With r²SCAN+rVV10, we obtain for MgV2S4 (space group Pnnm) an elastic shear modulus of 57 GPa and an E-modulus of 136 GPa.
Calculations on Ti₆Fe₁₅Si₇ (space group R3̄, #148) with r²SCAN yield a K_0 of 250 GPa.
Calculations on CaAu₂O₄ (space group I4₁/a, #88) with B3LYP (remark: without LO-TO splitting) yield a highest phonon wavenumber at q = 0 (without LO–TO splitting) of 632 cm⁻¹.
With r²SCAN+rVV10, we obtain for SiPF7 (space group P1) an atomic volume of 15.2 Å³ per atom.
With Boltzmann equation in r²SCAN, with Si's mass set to 72.6, we obtain for Be2SiO4 (space group I-42d) (temperature: 300, mass of: Si, mass: 72.6) an average lattice thermal conductivity at 300 K (BTE, r2SCAN) with the atomic mass of one element changed of 66.21 W/m-K, a r2SCAN Boltzmann-transport lattice thermal conductivity κ_l along the best-conducting direction at 300 K after mass substitution on one element of 67.75 W/m-K, a lattice thermal conductivity along the least conductive direction at 300 K (BTE, r2SCAN, one element's atomic mass modified) of 65.43 W/m-K, a κ_lat anisotropy ratio (max/min) at 300 K from the r2SCAN phonon BTE with mass substitution on a single element of 1.04, an isotopically pure average lattice thermal conductivity at 300 K (r2SCAN, BTE, one element's mass changed) of 68.45 W/m-K and a mean relative phonon linewidth at 300 K (BTE, r2SCAN, one element's mass changed) of 0.34 %.
Calculations on the (1 1 0) facet of La₃Ni₂B₂N₃ (space group I4/mmm, #139) (non-spin-polarized) with r²SCAN yield a surface formation energy of 1.07 J m-2.
With r²SCAN+rVV10, we obtain for La₂Ga₂Te (space group R3̄m, #166) an atomic volume of 27.8 Å³ per atom.
Calculations on the (0001) facet of Li₁₂Mg₄Pd₅Ge₅Te₃ (space group R3m, #160) with r²SCAN+rVV10 yield a surface formation energy of 0.38 J m-2.
With AMSET without the carriers' screening of phonons (r²SCAN's bands fitted to HSE06's, with spin-orbit coupling), we obtain for RbSnGe2As3 (space group Pnma) (temperature: 300, bands: hse06, carriers: holes, doping: 19) a S (AMSET, p = 10¹⁹ cm⁻³, T = 300 K) of 369 μV/K, an AMSET-calculated p-type power factor maximized over carrier concentration at 300 K of 5.1 μW/(cm K²), a (S²σ)_max for hole doping along the highest-PF axis (AMSET, T = 300 K) of 9.8 μW/(cm K²), an AMSET p-type PF_best/PF_worst at 300 K and the optimal doping for the best axis of 5.1 and a dimensionless figure of merit at 300 K, optimized over hole concentration, for an assumed phonon thermal conductivity of 0.13.
Calculations on Ta4BTe4 (space group Pbam) with rev-vdW-DF2 yield an atomic volume of 24.6 Å³ per atom.
Calculations on YCoC (space group P4₂/mmc, #131) with PBEsol, quasi-harmonic to first order yield a direction-averaged linear CTE at 300 K from PBEsol of 4.6 ×10⁻⁶ K⁻¹, a mean linear CTE (300–1000 K, PBEsol) of 5.6 ×10⁻⁶ K⁻¹, a thermodynamic Gruneisen parameter γ_th from PBEsol at T = 300 K of 0.84, a thermal pressure coefficient αK_T at 300 K (PBEsol) of 1.94 MPa/K, a coefficient of linear thermal expansion parallel to the a axis at 300 K calculated with PBEsol of -0.5 ×10⁻⁶ K⁻¹ and a PBEsol linear thermal expansion coefficient along the b axis at 300 K of -0.5 ×10⁻⁶ K⁻¹.
With r²SCAN, we obtain for Ra₂Pt₂Ag (space group Immm, #71) a net magnetic moment μ of 0.00 μB/atom.
Calculations on La₆MgIn (space group Fm3̄m, #225) (spin-orbit: if heavy) with isotropic Eliashberg theory in r²SCAN yield a superconducting transition temperature from isotropic Eliashberg theory of 8.6 K.
With r²SCAN, we obtain for LiMgV₄N₆ (space group P6₃22, #182) a ΔE_f of -1.18 eV atom⁻¹.
With r²SCAN, we obtain for D4 AgSbTe₂ a ρ_calc of 7.09 g cm⁻³, a decomposition energy (negative if stable) of 19 meV per atom, a cohesion energy of 2.59 eV atom⁻¹ and a DOS at the Fermi level of 0.18 per eV per atom. When AgSbTe2 (Fm-3m) is measured, the density is 7.12 g/cm³ (composition may be Ag19Sb29Te52).
Calculations on wurtzite AlSb (temperature: 900, bands: hse06, carriers: electrons, doping: 19) with AMSET without the carriers' screening of phonons (r²SCAN's bands fitted to HSE06's, with spin-orbit coupling) yield a polar optical phonon (POP) fraction of intrinsic electron scattering at 900 K of 54 %, an inverse electron lifetime due to polar phonons in the impurity-free crystal at 900 K of 37.4 per ps, an electrical conductivity σ calculated with AMSET for 10¹⁹ cm⁻³ electron doping at 900 K of 94 S/cm and a Seebeck coefficient calculated with AMSET at 900 K and an electron concentration of 10¹⁹ cm⁻³ of -516 μV/K.
With r²SCAN+U, we obtain for MnFe₂O₅ (space group C2/c, #15) a K_0 of 205 GPa.
With r²SCAN, we obtain for MgIrSbS3 (space group P21) a high-frequency dielectric constant ε_∞ (r2SCAN) of 11.36.
With r²SCAN+rVV10, we obtain for the (0 0 1) facet of Ca₄Sb₂S (space group I4̄2d, #122) (remark: perhaps lowered by a distortion) a surface formation energy of 0.78 J m-2.
With r²SCAN, we obtain for UW₄C₄ (space group I4/m, #87) an elastic shear modulus of 117 GPa and an E-modulus of 300 GPa.
Calculations on Si₄B₁₂O₁₃ (space group P3̄m1, #164) with r²SCAN yield a ρ_calc of 2.15 g cm⁻³, a decomposition energy (negative if stable) of 161 meV per atom and a cohesion energy of 6.32 eV atom⁻¹.
Calculations on karrooite (MgTi2O5) (space group Cmcm) with r²SCAN yield an atomic volume of 11.3 Å³ per atom. In experiments on it, the volume is 11.37 Å³/atom (diffraction).
With r²SCAN, we obtain for the (0 1 0) facet of TaMo₃ (space group Imma, #74) a surface formation energy of 3.03 J m-2.
Calculations on Zr2Ga (space group I4/mcm) with r²SCAN yield a ρ_calc of 6.86 g cm⁻³, a decomposition energy (negative if stable) of -13 meV per atom, a cohesion energy of 5.26 eV atom⁻¹ and a DOS at the Fermi level of 0.84 per eV per atom.
Calculations on the (2 1 1) facet of CsCl-type LiAg with r²SCAN yield a surface formation energy of 0.78 J m-2.
Calculations on Ca₃LaSi₈ (space group P3̄m1, #164) with r²SCAN yield an atomic volume of 21.3 Å³ per atom.
Calculations on the (3 3 1) facet of Sr₂RhCd (space group Fm3̄m, #225) with r²SCAN yield a surface formation energy of 0.39 J m-2.
With r²SCAN+U, we obtain for low-temperature 2H-BaMnO₃ a K_0 of 75 GPa.
With anisotropic Eliashberg theory in r²SCAN, we obtain for In₄O (space group P3̄m1, #164) (spin-orbit: if heavy) a superconducting transition temperature from anisotropic Eliashberg theory in r2SCAN, including any correction for spin-orbit coupling of 3.8 K.
With r²SCAN, we obtain for Na₅Ba₄SrMg₅Ga₅Se₂₀ (space group P1, #1) a maximum electromechanical coupling coefficient k_t² of 6.5 %, a piezoelectric coefficient e_33 along the direction of its maximum of 0.60 C m⁻², a maximum effective transverse piezoelectric coefficient e31,f of 1.30 C m⁻², a g_33,max of 238.7 mV m/N, a hydrostatic piezoelectric charge coefficient of 2.0 pC/N and a max. thickness-shear k² of 23.0 %.
With r²SCAN, we obtain for the (010) surface of Au2SbAsTe2 (space group P21/c) a surface formation energy of 0.23 J m-2.
Calculations on the (20-21) surface of ReB3 (space group P-6m2) with GGA-PBEsol yield a surface formation energy of 3.62 J m-2.